We ran HSE06 on β-Li3PO4 [Pmn21] and found that its computed band gap Eg is 7.8 eV. As measured, Li3PO4 (Pnma) has an optical gap of 8.16 eV (single crystal, 293 K, optical absorption edge at K = 100 cm-1).

When TiCdBaSe4 [P2_1/m, monoclinic] (-1% biaxial strain parallel to (100)) is calculated with HSE06, the computed smallest direct gap is 2.521 eV.

We ran optB88-vdW on Al5Cu2Ni2Pt [P4mm, tetragonal] and found that its computed band gap Eg is 0.0 eV.

We ran LDA on CuPt4Ni3 [P4/mmm, tetragonal] (at 10 GPa) and found that its computed band gap Eg is 0.0 eV.

We ran TASK on IrNaCs2O6 [Fm-3m, cubic] (remark: doubtful) and found that its mh* (harmonic average over directions) is 5.557 m0.

When FePtCu2 [I-4m2] is calculated with HSE06, the computed band gap Eg is 0.0 eV.

When CO2 [Pnma, orthorhombic] (optimized starting from the Pna2_1 phase) is calculated with HSE06+D3, the computed band gap Eg is 8.4 eV.

When simple cubic Si (starting from the Pm-3m structure) is calculated with GFN1-xTB (tight binding), the V/N is 17 Å3/atom. In experiments on Si (Fd-3m), the volume is 20.02 Å³/atom (diffraction).

When NiIr3 [P4/mmm, tetragonal] is calculated with LDA+SOC, the mean density of states in a window of roughly ±0.2 eV centred on EF is 1.149 states/eV per atom.

We ran HSE06+D3 on POF [P2_1, monoclinic] and found that its unit cell dimension a is 4.751 Å, its lattice parameter b is 4.408 Å, its c is 5.016 Å, its ρ is 2.176 g cm⁻³, its mean distance to the closest neighbouring atom is 1.592 Å and its angle between the a and c axes of the conventional cell is 106.5 degrees.

We ran r2SCAN on nickeline (NiAs) [P63/mmc] and found that its V/N is 14 Å3/atom. Experimentally, it has a volume of 14.07 Å³/atom (diffraction).

We ran optB86b-vdW on TiZrGe2O8 [I-4, tetragonal] (+2.4% biaxial (001) strain at constant perpendicular cell length) (remark: doubtful) and found that its CBM effective mass is 7.24 m0.

When VCaRbI2Cl4 [C2, monoclinic] (ferromagnetic configuration) is calculated with HSE06, the computed band gap Eg is 2.6 eV.

When CaGeS2 [Fd-3m] is calculated with PBEsol, the absorption index k at 193 nm is 2.599.

We ran PET-OMat-S (machine-learned potential) on PtCe [Cmcm, orthorhombic] (uniaxial ε_[100] = +3.6%, ε⊥ = 0) and found that its strain energy is 10.64 meV per atom and its tension-positive uniaxial stress is 3.849 GPa.

When PbGaPt2Ca [P4/nmm, tetragonal] (-1.6% biaxial strain parallel to (001)) is calculated with v2-sregTM, the computed band gap Eg is 0.0 eV.

When Ag2CdHfSSe3 [Amm2] is calculated with PBEsol, the formation energy per atom is -0.5 eV/atom.

We ran LAK on Mg2SnSiN4 [I-42m] (+0.5% uniaxial strain along [001]) and found that its strain energy is 0.113 meV per atom and its tension-positive uniaxial stress is 0.839 GPa.

When InAu2Fe [Pmmm, orthorhombic] (uniaxially strained by +3% along [100]) is calculated with PET-OMat-S (machine-learned potential), the strain energy is 3.393 meV per atom and the tension-positive uniaxial stress is 1.981 GPa.

When Co6TaHf2Sc3 [Cmmm, orthorhombic] (at the lattice parameters of Sc3Hf2TaIr6) is calculated with optB88-vdW, the net spin moment is 0.1 μB per atom.

We ran OFR2 on PbCuLa [P6_3mc, hexagonal] and found that its mean density of states in a window of roughly ±0.2 eV centred on EF is 0.184 states/eV per atom.

When Mg6S5Se [C2/m] is calculated with GLLB-SC, the mh* (harmonic average over directions) is 0.559 m0.

When CuLaCaAsP [Cm, monoclinic] is calculated with PET-OMAD-S (machine-learned potential), the formation energy per atom is -1.0 eV/atom.

When K2Se5 [C2/m, monoclinic] is calculated with PBEsol, the modulus of rigidity (Hill average) is 11.38 GPa, the E_Hill is 29.08 GPa, the Poisson's ratio (Voigt–Reuss–Hill average) is 0.277, the polycrystalline P-wave velocity is 3.019 km s⁻¹ and the transverse sound velocity vt of the polycrystalline aggregate is 1.677 km s⁻¹.